RuSi2 [No. 123] by r²SCAN => formation energy -0.41 eV/atom; vs experiment: RuSi2 (phase not stated): formation enthalpy = -16 kcal/mol (298 K)
NiMnTi2N4 [No. 65] by r²SCAN => calculated band gap 0.00 eV
Fe2Rh3Be4Si [No. 123], double counting: fixed, bands: pbesol, kelvin: 600 by PBEsol+DMFT at 600 K with a fixed double counting, paramagnetic => paramagnet's gap by DMFT 0.0 eV, mass enhancement by DMFT 1.71, electronic heat capacity coefficient γ by DMFT, per formula unit 27.6 mJ/(mol K²), paramagnet's largest lasting local moment along one axis by DMFT 0.71 μB, largest instantaneous local moment along one axis by DMFT 1.80 μB
Ni3(AsO4)2 [No. 166] by r2SCAN+U => formation energy -1.39 eV/atom; vs experiment: Ni3(AsO4)2 (phase not stated): formation enthalpy = -1849.3 kJ/mol (298.15 K)
GeV3OS4 [No. 2] by r2SCAN+rVV10 => formation energy -1.24 eV/atom
Mn4SiB [P3m1], (11-20) surface by r²SCAN (remark: perhaps lowered by a distortion) => surface energy 1.38 J/m2
Be3WN4 [No. 215] by r²SCAN => formation energy -0.95 eV/atom
Be3B2C(401) surface [No. 62] by r²SCAN => surface energy 1.14 J/m2
CuO [C2/c] by r2SCAN+U+rVV10 => volume 9.6 Å³/atom; vs experiment: CuO (Cc): volume = 10.16 Å³/atom (diffraction)
W3RhP2 [No. 119] by r2SCAN+rVV10 => formation energy -0.32 eV/atom
Hf2MoMn3 [No. 194], u: 6.6, double counting: fixed, kelvin: 600 by PBEsol+DMFT at 600 K with U = 6.6 eV and a fixed double counting, paramagnetic => paramagnet's gap by DMFT 0.0 eV, mass enhancement by DMFT 2.50, electronic heat capacity coefficient γ by DMFT, per formula unit 57.8 mJ/(mol K²), paramagnet's largest lasting local moment along one axis by DMFT 1.40 μB, largest instantaneous local moment along one axis by DMFT 2.49 μB
In4WO5 [No. 14] by r²SCAN => volume 16.6 Å³/atom
Ca2SiO4 [Fd-3m] by r²SCAN => shear modulus 81 GPa, Young's modulus 205 GPa; vs experiment: Ca2SiO4 (phase not stated): Young's modulus = 140 GPa
BaB2O4 [No. 167] by HSE06 => bulk modulus in HSE06 45 GPa, shear modulus in HSE06 17 GPa, Young's modulus in HSE06 46 GPa; vs experiment: BaB2O4 (β, R3): bulk modulus = 60.6 GPa; BaB2O4 (phase not stated): shear modulus = 11 GPa, Young's modulus = 30 GPa
TiV2O6 [No. 31] by r2SCAN+U => bulk modulus 204 GPa
LiMnVO4 [Pnma] by r2SCAN+U+rVV10 => bulk modulus 84 GPa
La2NbO4 [No. 166] by r²SCAN => volume 16.1 Å³/atom
Cs4(CN)Cl3 [No. 39] by HSE06 => calculated least direct gap 6.20 eV
SmCo2Be2 [I4/mmm] by r²SCAN => density 6.97 g/cm³, states at Fermi level 0.24 per eV per atom
Mn4Zn [No. 87] by r²SCAN => net magnetic moment 0.00 μB/atom
Ba2Au [No. 129] by r²SCAN => formation energy -0.53 eV/atom
Al2Sn2O5 [No. 2] by r2SCAN+rVV10 => net magnetic moment 0.00 μB/atom
Au2S [No. 224], treated as non-magnetic by r2SCAN+rVV10 => calculated band gap 2.30 eV
HfTaMoSe6 [No. 149] by r2SCAN+rVV10 => calculated band gap 0.00 eV